Simulation summary

PBEsol gives Ni2Cu3 [I4/mmm, #139] (remark: doubtful) a density of states within about 0.2 eV of the Fermi level of 0.796 states/eV per atom.
BLYP predicts that Ta [Im-3m] (+0.8% uniaxial strain along [110]) has a volume of 18.8 Å³/atom. Measurements on unstrained Ta (Im-3m) find a volume of 18.06 Å³/atom (diffraction).
PET-MAD-S 1.6 (machine-learned potential) gives ordered Zr0.5Ti0.5PtSi2 [Pm, #6] (biaxially strained by -1.5% in the (010) plane) a volume of 14.9 Å³/atom.
PBE+D3(BJ) predicts that SbTaF8 [Cmmm, #65] has a volume of 14.7 Å³/atom.
SevenNet-l3i5+D3(BJ) (machine-learned potential) predicts that InGaPAs [Pmm2] (remark: without LO-TO splitting) has a highest zone-center phonon frequency of 334 cm-1.
PBEsol gives CaLaSn6 [P4/mmm, #123] a formation energy of -0.56 eV/atom.
LDA gives Hf4NbN5 [I4/mmm] a volume of 11.0 Å³/atom.
PBEsol gives Pb2HfSnO6 [I4/m] (at 8 GPa) (remark: doubtful) a lattice constant c of 8.168 Å and a mean distance from the Hf site to its 6 nearest neighbours of 2.039 Å.
GW (G₀W₀@PBE) gives ordered Sc0.5In0.5N [P3m1, #156] a calculated band gap of 2.16 eV.
PBEsol gives ordered Mo0.875W0.125 [Im-3m, #229] a density of states within about 0.2 eV of the Fermi level of 0.558 states/eV per atom.
rigid-ion Morse (force field) predicts that ordered Mg0.75Zn0.25O [P4/mmm, #123] has a volume of 9.4 Å³/atom.
PBEsol predicts that Mg2CuO3 [Immm, #71] has a volume of 10.0 Å³/atom.
r²SCAN predicts that ordered Sn0.125Si0.875 [P-43m, #215] (ε_[110] = +0.5%, uniaxial) has a lowest optical phonon at the zone centre (negative if imaginary) of 106.6 cm⁻¹.
PET-OMat-S (machine-learned potential) gives ZrFeAuIn [P4mm] a bulk modulus of 97 GPa.
PBEsol predicts that WMoGeSi3 [Amm2] (+1% biaxial strain in the (100) plane) has a volume of 13.9 Å³/atom.
PBE predicts that KCa4AsO3 [P-6m2, #187] has a formation energy of -1.94 eV/atom.
PBE predicts that lanthanum zinc titanate (La2ZnTiO6) [P4/mmm, #123] has a calculated band gap of 0.00 eV. In experiments on La2ZnTiO6 (P21/c), the band gap is 3.9 eV (powder, diffuse reflectance).
AM05 predicts that B20 nickel monosilicide [P2_13, #198] (ε_[110] = +3%, uniaxial) has a density of states within about 0.2 eV of the Fermi level of 0.306 states/eV per atom, an energy relative to the unstrained cell of 3.772 meV/atom and a uniaxial stress, positive in tension of 3.134 GPa.
SevenNet-0+D3(BJ) (machine-learned potential) predicts that ordered Mg0.375Cd0.125Zn0.5O [Pm, #6] has a bulk modulus of 126 GPa.
PET-OMat-S (machine-learned potential) predicts that Ge3SiO8 [Cmmm] has a volume of 9.3 Å³/atom.
PET-OMat-S (machine-learned potential) gives PdNiGeSi [Pm, #6] a formation energy of -0.40 eV/atom.
SevenNet-0 (machine-learned potential) predicts that potassium iodate (KIO3) [P1, #1] (remark: doubtful) has a volume of 18.7 Å³/atom. As measured, it has a volume of 17.76 Å³/atom (diffraction).
PET-OMAD-S (machine-learned potential) predicts that WTeSe6 [R-3] has a volume of 23.8 Å³/atom.
LDA predicts that zinc-blende Si0.5Sn0.5 has a formation energy of 0.15 eV/atom.